{"compound": "BiCdS₂Br(100) slab", "space_group": "C2/m", "system": "6.6 Å thick film", "method": "DFT-r2SCAN", "mean distance to the closest neighbouring atom [angstrom]": 2.578, "extent of the slab's atomic coordinates along the surface normal [angstrom]": 5.188, "smallest interatomic separation [angstrom]": 2.445}
{"compound": "SnCdCu₂", "space_group": "P6̄m2", "method": "PET-MAD-S 1.6 (machine-learned potential)", "ΔE_f [eV/atom]": 0.1}
{"compound": "CoWP", "space_group": "Pnma", "system": "(010) surface, 5.6 Å film", "method": "DFT (LDA)", "remark": "doubtful: it includes the strain energy of another functional's geometry", "surface energy σ [J/m²]": 2.9}
{"compound": "zincblende GaAs(110) slab", "system": "16.3 Å thick film", "method": "DFT (LDA)", "remark": "doubtful: it includes the strain energy of another functional's geometry", "surface energy σ [J/m²]": 0.8, "measured": "surface energy = 0.87 J/m² ((110) face, fracture energy, fracture experiments)"}
{"compound": "Ta", "system": "thin (110)-oriented layer, ~9 Å thick, outermost Ta replaced by Mo", "method": "DFT-PBEsol", "N(E) within ~0.2 eV of E_F [states/eV per atom]": 0.962}
{"compound": "PtNiSi2", "space_group": "Pmn21", "system": "(010) surface, 5.4 Å film", "method": "DFT (LDA)", "WF [eV]": 5.2}
{"compound": "InLiO₂(112̄0) slab", "space_group": "R3̄m", "system": "7.9 Å thick film", "method": "DFT-r2SCAN", "EA [eV]": 3.7}
{"compound": "ZrHfO₄(010) slab", "space_group": "Pc", "system": "5.2 Å thick film", "method": "HSE06@PBE", "computed band gap [eV]": 5.8}
{"compound": "In₂Sc₂YN₅(100) slab", "space_group": "C2/m", "system": "14.2 Å thick film", "method": "MACE-MPA-0 (machine-learned potential)", "surface energy σ [J/m²]": 1.5}
{"compound": "Ga₃AsSb₂", "space_group": "P3m1", "method": "PBE+D3(BJ)", "N(E) within ~0.4 eV of E_F [states/eV per atom]": 0.053}
{"compound": "Pb₃K₂P", "space_group": "R3̄m", "method": "DFT-PBEsol", "remark": "doubtful", "N(E) within ~0.4 eV of E_F [states/eV per atom]": 0.415}
{"compound": "rhombohedral WS₂", "system": "freestanding sheet, number of layers: 5", "method": "rev-vdW-DF2", "remark": "doubtful", "ionisation energy [eV]": 5.1, "measured": "WS2 (R3m): ionisation energy = 5.74 eV (film, 1 layer)"}
{"compound": "B20 CoGe", "space_group": "P213", "system": "Sn substituting for Ge, 1 in 16", "method": "DFT-PBEsol", "lattice parameter a [angstrom]": 4.596, "mean distance between the dopant and its 13 nearest neighbours [angstrom]": 2.699, "change in cell volume per atom [%]": 1.811}
{"compound": "rocksalt NbC(001) slab", "space_group": "Fm3̄m", "system": "11.2 Å thick film", "method": "PW91", "N(E) within ~0.2 eV of E_F [states/eV per atom]": 0.368}
{"compound": "Ca₂Ge₂Se₃Te₃(010) slab", "space_group": "Cm", "system": "4.8 Å thick film", "method": "PW91", "computed band gap [eV]": 1.3}
{"compound": "Nb₂Ta₂C₃(112̄0) slab", "space_group": "R3m", "system": "4.7 Å thick film", "method": "DFT-PBE", "N(E) within ~0.2 eV of E_F [states/eV per atom]": 0.603}
{"compound": "Ga₅InP₅As", "space_group": "P3m1", "system": "neutral Ga-on-As antisite defect (GaAs), 48-atom supercell, elemental reference states", "method": "PBE+D3(BJ)", "remark": "doubtful: it includes the strain energy of another functional's geometry", "formation energy [eV]": 1.7}
{"compound": "MoWSeTe₃", "space_group": "P3m1", "system": "neutral Se-on-W antisite defect (SeW), 24 atoms/cell", "method": "PBE0", "remark": "doubtful: the run may have ended in a false, metastable or unconverged electronic or spin state", "computed occupied-unoccupied gap [eV]": 0.000, "total spin moment per cell [Bohr magnetons]": 0.500, "highest spin magnetic moment among all atomic sites [Bohr magnetons]": 0.061}
{"compound": "NaSbTe2", "space_group": "R-3m", "system": "(11-20) surface, 8.7 Å film", "method": "DFT (LDA)", "EA [eV]": 4.0}
{"compound": "Hg₂GeO₄", "space_group": "Fddd", "method": "PBE+D3(BJ)", "atomic volume [Å3/atom]": 15, "measured": "volume = 14.35 Å³/atom (diffraction)"}
{"compound": "La₇CaSr₆", "space_group": "Pm", "method": "DFT-PBEsol", "mass per unit volume [g cm⁻³]": 4.494, "mean distance to the closest neighbouring atom [angstrom]": 3.749, "lattice parameter a [angstrom]": 6.640, "b-axis lattice constant [angstrom]": 3.813, "cell length c [angstrom]": 22.55, "β (conventional cell) [deg]": 95.43}
{"compound": "MoWS₃Te", "space_group": "P3m1", "method": "HSEsol", "computed widest DOS gap near the Fermi level E_F [eV]": 0.981, "computed occupied-unoccupied gap [eV]": 0.981}
{"compound": "Pt₂Ta₂S₅ClSe₂", "space_group": "P3m1", "system": "two widely spaced dopants", "method": "PBE+D3(BJ)", "minimum Cl–Cl separation [angstrom]": 4.905}
{"compound": "SnGeSi", "space_group": "P3m1", "system": "neutral Si-on-Sn antisite defect (SiSn) (next to 1 Ge and 3 Si), 36-atom supercell, elemental reference states", "method": "DFT-PBE", "formation energy [eV]": 0.0}
{"compound": "Ta₂WTiGe₄Si₄", "space_group": "C222", "method": "DFT-r2SCAN", "atomic volume [Å3/atom]": 15}
{"compound": "MoW₂Si₆(110) slab", "space_group": "Fmmm", "system": "5.9 Å thick film", "method": "DFT-PBE", "N(E) within ~0.2 eV of E_F [states/eV per atom]": 0.548}
{"compound": "GaInAg₂Te₄", "space_group": "I4̄", "method": "DFT-r2SCAN", "VRH shear modulus G [GPa]": 15.63, "Young's modulus E in the Hill approximation [GPa]": 41.87, "Poisson's ratio (Hill)": 0.340, "longitudinal sound speed in the polycrystalline material [km s⁻¹]": 3.319, "v_t (polycrystal) [km s⁻¹]": 1.635, "Debye temperature from elastic wave velocities [K]": 171.6}
{"compound": "Ti2CO", "space_group": "R-3m", "system": "(11-20) surface, 9.0 Å film", "method": "RPBE", "N(E) within ~0.2 eV of E_F [states/eV per atom]": 0.354}
{"compound": "GaInNAs", "space_group": "P3m1", "method": "revPBE+D3(BJ)", "N(E) within ~0.2 eV of E_F [states/eV per atom]": 0.296}
{"compound": "B₃P₂Sb", "space_group": "I4̄m2", "method": "MACE-MPA-0 (machine-learned potential)", "atomic volume [Å3/atom]": 14}
{"compound": "MoW₂S₅Se", "space_group": "Cm", "system": "freestanding sheet, 1-layer slab", "method": "r2SCAN+D3(BJ)", "remark": "doubtful", "m_h* (harmonic average over directions) [m_e]": 0.458}
{"compound": "AgLi₂Cl₃(010) slab", "space_group": "Immm", "system": "7.9 Å thick film", "method": "PET-OMat-S (machine-learned potential)", "surface energy σ [J/m²]": 0.1}